Calculated properties

ordered Ge₀.₂₅Si₀.₇₅O₂ (Immm), -4.5% [010] uniaxial strain by DFT-LDA => calculated smallest valence-to-conduction band gap at the same k-point 3.678 eV
Fe7Ni (Im-3m), +3% uniaxial strain along [110] by MACE-MPA-0 (machine-learned potential) => V/N 12.0 Å3/atom
AgK₂Br₃ (P3̄m1) by PBE0 => calculated band gap Eg 4.13 eV
ordered Sn₀.₅Ge₀.₅O₂ (I4₁md), -1.5% (001) biaxial strain by PBE0 => calculated band gap Eg 3.73 eV
Fe5Co3Pt2 (R-3m) by PET-OMat-S (machine-learned potential) => C11 253.5 GPa, C12 163.2 GPa, C13 108.2 GPa, C33 288.0 GPa, C44 27.92 GPa
BiSbTe₃ (P2₁/m) by HSE03 => calculated band gap Eg 0.37 eV
3C-SiC by r²SCAN => harmonic average of the effective mass of holes over crystal directions 0.476 m_e; vs measured: hole mass = 0.45 m_e (3C)
NbSe₂, 2D sheet by WC => average DOS within approximately ±0.2 eV of the Fermi level 0.699 states/eV per atom
ordered Zr₀.₅Ti₀.₅Si (Pmn2₁), +1% (001) biaxial strain by GGA-PBEsol => a 3.739 Å, lattice parameter b 6.764 Å, unit cell dimension c 5.113 Å, volumetric mass density 5.015 g/cm3, mean nearest-neighbour distance 2.538 Å, shortest Si–neighbor distance in the first coordination shell 2.442 Å
cubic BaSi₂ by GGA-PBEsol (remark: without LO-TO splitting) => maximum zone-center phonon frequency (no LO-TO splitting) 369 1/cm; vs measured: BaSi2 (orthorhombic, Pnma): highest zone-centre phonon = 486 cm⁻¹ (film, Raman microscopy)
WNiPb₂O₆ (I4/m) by MACE-MPA-0 (machine-learned potential) (remark: without LO-TO splitting) => maximum zone-center phonon frequency (no LO-TO splitting) 794 1/cm
ordered Zr₀.₅Ti₀.₅O₂ (I4̄m2), -2% (001) biaxial strain by rigid-ion Morse (force field) => lowest Γ-point phonon frequency excluding acoustic modes (imaginary reported as negative) 222.1 1/cm
InGaNSb (R3m) by GGA-PBEsol => average DOS within approximately ±0.2 eV of the Fermi level 0.229 states/eV per atom
GaHgSe₂, 2D sheet by DFT-LDA (remark: doubtful) => E_vac − EF 5.91 eV
HfSnSe₄ (Cmmm) by GGA-PBEsol => average DOS within approximately ±0.2 eV of the Fermi level 0.183 states/eV per atom
ordered Al₀.₇₅In₀.₂₅As (P4̄3m), constrained to the InGa₃As₄ lattice by r²SCAN => mean nearest-neighbour distance 2.487 Å, ⟨dNN⟩ (Al site, 4-fold coordination) 2.469 Å